First-principles data

According to r²SCAN, gadolinium pyrosilicate [P2_1/c] has a density of 6.14 g/cm³, an energy above competing phases of 12 meV/atom and a cohesive energy of 6.82 eV/atom. Measurements on Gd2Si2O7 (type E (orthorhombic), Pna21) find a density of 5.51 g/cm³ (powder, X-ray density). At the r²SCAN level, Ti4B2C2O [P6_3/mmc] shows a net moment of 0.0 μB per atom. According to HSE06, beryllium silicate [I-42d] (temperature: 300) has a lattice thermal conductivity in its best direction at 300 K by the Boltzmann equation in HSE06 of 84.85 W/(m K), a mean lattice thermal conductivity with one isotope of each element at 300 K by the Boltzmann equation in HSE06 of 85.37 W/(m K), a share of the heat-carrying phonons' scattering that is by four-phonon collisions at 300 K by the Boltzmann equation in HSE06 of 1.9 %, a free path beyond which half of the heat is carried at 300 K by the Boltzmann equation in HSE06 of 122.7 nm, a lattice thermal conductivity along a at 300 K by the Boltzmann equation in HSE06 of 84.85 W/(m K) and a lattice thermal conductivity along b at 300 K by the Boltzmann equation in HSE06 of 84.85 W/(m K). At the r²SCAN level, ZnBe7O8 [Cmc2_1] shows an energy of formation of -2.8 eV per atom. According to r²SCAN, rock-salt manganese mononitride has a shear modulus of 131 GPa and a Young's modulus of 323 GPa. According to r2SCAN+rVV10, ordered Hg0.375Cd0.375Zn0.25S [R3m] (temperature: 300) has a lattice thermal conductivity in its best direction at 300 K by the Boltzmann equation in r2SCAN of 1.14 W/(m K), a mean lattice thermal conductivity with one isotope of each element at 300 K by the Boltzmann equation in r2SCAN of 1.14 W/(m K), a share of the heat-carrying phonons' scattering that is by four-phonon collisions in r2SCAN with dispersion forces at 300 K of 31 %, a free path beyond which half of the heat is carried at 300 K by the Boltzmann equation in r2SCAN of 8.6 nm, a lattice thermal conductivity along a at 300 K by the Boltzmann equation in r2SCAN of 1.14 W/(m K) and a lattice thermal conductivity along b at 300 K by the Boltzmann equation in r2SCAN of 1.14 W/(m K). According to r2SCANh, orthorhombic cadmium titanium oxide [Pnma] has a calculated band gap of 3.5 eV. When it is measured, the band gap is 2.8 eV (powder, diffuse reflectance). According to r2SCAN's bands fitted to HSE06's (with spin-orbit coupling), AlSb [P63mc] has a band gap of the bands used, in HSE06 with spin-orbit coupling of 1.49 eV.